r2SCAN+rVV10 run on Mg2YPO6 [Cc, #9] finished: me* = 0.45 m_0
bond-order (force field) run on ZnTe [F-43m, #216], +1.5% isotropic strain within the (001) plane finished: cell volume per atom = 27.7 A^3/atom; vs measured: unstrained ZnTe (F-43m): volume 28.08 Å³/atom (diffraction)
DFT-PBE run on BaAg2TiSe4 [I222], -1% biaxial strain in the (010) plane finished: ΔE vs. the undeformed cell = 0.769 meV atom⁻¹, mean in-plane stress σ∥ (positive = tensile) = -0.445 GPa
DFT-PBEsol run on CdZrO2Se [P4/mmm] finished: length of lattice vector a = 4.016 Å, length of lattice vector c = 5.612 Å, D_calc = 5.771 g/cc, mean distance to the closest neighbouring atom = 2.334 Å
PET-OMat-S (machine-learned potential) run on Zn2SSe [P3m1, #156] finished: Hill shear modulus = 29.42 GPa, polycrystalline Young's modulus (Hill) = 76.20 GPa, elastic stiffness coefficient c11 = 103.2 GPa, elastic stiffness coefficient c12 = 46.05 GPa, elastic stiffness coefficient c13 = 34.74 GPa, elastic stiffness coefficient c33 = 120.4 GPa
DFT-PBE run on Ag5CuSn2 [Pmm2, #25] finished: formation energy = 0.01 eV/atom
DFT (LDA) run on GeSi3 [P-4m2, #115] finished: frequency of the lowest Γ-point optical mode (negative values denote imaginary frequencies) = 119.0 cm-1
DFT-PBEsol run on PbCd2F6 [I4/mmm, #139], +1.5% isotropic strain within the (001) plane finished: ΔE vs. the undeformed cell = 3.233 meV atom⁻¹, mean in-plane stress σ∥ (positive = tensile) = 2.267 GPa
PBE+D3(BJ) run on HfSe2 [P2_1/c, #14] finished: K0 = 63 GPa
WC run on Co [Fm-3m, #225] finished: mean density of states in a window of roughly ±0.2 eV centred on EF = 1.141 states/eV per atom, mean carrier speed at the Fermi energy = 3.742 10⁵ m/s, spin polarisation near the Fermi level = -72.46 %, max. atomic spin moment ms = 1.631 μ_B; vs measured: Co (cubic close-packed (fcc), nanocrystalline, Fm-3m): ordered moment 1.8 μB (film, 21.6 nm, for Co, 300 K, SQUID magnetometry)
DFT-PBE run on CdBeSeTe [P3m1, #156] finished: formation energy = -0.36 eV/atom
PET-OMAD-S (machine-learned potential) run on Pt6AgZn [P4/mmm, #123], uniaxial strain ∥ [100]: +1%, transverse dimensions constant finished: ΔE vs. the undeformed cell = 1.275 meV atom⁻¹, uniaxial tensile stress (negative in compression) = 2.716 GPa